According to PBE, the (001) surface of HfZr2N3 (Immm) (19.3 Å film) has an average DOS within approximately ±0.2 eV of the Fermi level of 0.377 states/eV per atom. At the PBE level, Si_Al (site 3 of 3) in GaAl5N6 (R3) (1 in 20) shows a substitutional energy of 2.85 eV. According to PBE, neutral O_i in GeSe2 (I-42d) (24-atom cell, Se-rich) has a formation enthalpy of -0.65 eV. At the PBE level, Si_As in ordered InP0.5As0.5 (C222) (under +1% of biaxial strain in the (110) plane ({100} on the underlying cubic axes), 1 in 8) (remark: doubtful) shows a substitutional energy of 1.53 eV. At the LDA level, an isolated sheet of MoSeTe (P63mc) (2 layers) shows a calculated lowest direct bandgap of 0.938 eV. According to PBE, WTiO4 (Imm2) has an average DOS within approximately ±0.2 eV of the Fermi level of 0.401 states/eV per atom, a degree of spin polarisation around EF of 33.94 % and a max. atomic spin moment ms of 0.830 μB. According to LDA, the (11-20) surface of InGaNSb (R3m) (5.8 Å film) (remark: doubtful) has a workfunction of 4.84 eV. At the r2SCAN0 level, BaSrTiSnO6 (I-4) (remark: doubtful: it includes the strain energy of another functional's geometry) shows an enthalpy of mixing ΔH_mix from the I4/m end members Sr2TiSnO6 and Ba2TiSnO6 of 11.01 meV per atom. According to SevenNet-l3i5 (machine-learned potential), Ce_Si in willemite-II Si3N4 (I-43d) (1 in 24) has a substitutional energy of 1.75 eV. According to PBE, the (100) surface of WRuN (P4/nmm) (4.2 Å film) has an average nearest-neighbor distance of 2.013 Å, an extent of the slab's atomic coordinates along the surface normal of 3.185 Å and a minimum interatomic distance of 1.921 Å. According to PBEsol, the (010) surface of Nb6AsP5 (Imm2) (15.1 Å film) has an average DOS within approximately ±0.2 eV of the Fermi level of 0.416 states/eV per atom. According to PBE+D3(BJ), a neutral Mo vacancy in TaMoS4 (P-6m2) (24-atom cell) (remark: doubtful) has an average DOS within approximately ±0.4 eV of the Fermi level of 0.680 states/eV per atom. At the PET-OMat-S (machine-learned potential) level, Cl substituting for Br in VPBr (P63mc) (1 in 8) (remark: doubtful: it includes the strain energy of another functional's geometry) shows a substitutional energy of -0.62 eV. According to HSEsol, the (0001) surface of geikielite (MgTiO3) (R-3) (4.7 Å film) has an electron affinity χ of 1.58 eV. According to PBE, Ni3Fe (Pmmn) has an average DOS within approximately ±0.2 eV of the Fermi level of 0.891 states/eV per atom, a degree of spin polarisation around EF of -62.78 % and a max. atomic spin moment ms of 2.816 μB. Experimentally, Fe0.25Ni0.75 (Pm-3m) has an ordered moment of 3.1 μB (single crystal, for Fe, 300 K, atomically ordered, neutron scattering). According to PBE, Co3Ag (I4/mmm) has an atomic volume of 12.6 Å³ per atom. At the r2SCAN+rVV10 level, the (001) surface of W2Ag (Fmmm) (20.8 Å film) shows an average DOS within approximately ±0.2 eV of the Fermi level of 0.702 states/eV per atom. At the PBEsol level, neutral Hg_Te (next to 3 Cd and 1 Hg) in ordered Cd0.5Hg0.5Te (R3m) (28-atom cell, from the pure elements) (remark: doubtful: it includes the strain energy of another functional's geometry) shows a formation enthalpy of 2.00 eV. According to LDA, the (010) surface of M'-type YTaO4 (5.5 Å film) (remark: doubtful: it includes the strain energy of another functional's geometry) has a specific surface energy of 0.97 J/m². At the non-SCC DFTB (tight binding) level, the (100) surface of stishovite (SiO2) (12.6 Å film) shows a specific surface energy of 0.88 J/m². In experiments on SiO2 (amorphous), the mean surface energy is 0.27 J/m² (surface enthalpy). According to AM05, WAu3 (Fm-3m) has a formation enthalpy of 0.54 eV/atom. At the PBEsol level, the (110) surface of rock-salt BaS (Fm-3m) (6.8 Å film) shows an IP of 3.49 eV. Experiment gives BaS (cubic, Fm-3m) an ionisation energy of 4.9 eV (298 K, photoelectric threshold). At the optB88-vdW level, neutral V_Se in BiSbSeTe2 (P-1) (30-atom cell, from the pure elements) (remark: doubtful: it includes the strain energy of another functional's geometry) shows a formation enthalpy of 1.87 eV. According to PET-OMat-S (machine-learned potential), Ti2Ag (I4/mmm) has a formation enthalpy of -0.08 eV/atom. In the lab, it shows a formation enthalpy of -6.901 kJ/mol (powder, direct synthesis calorimetry).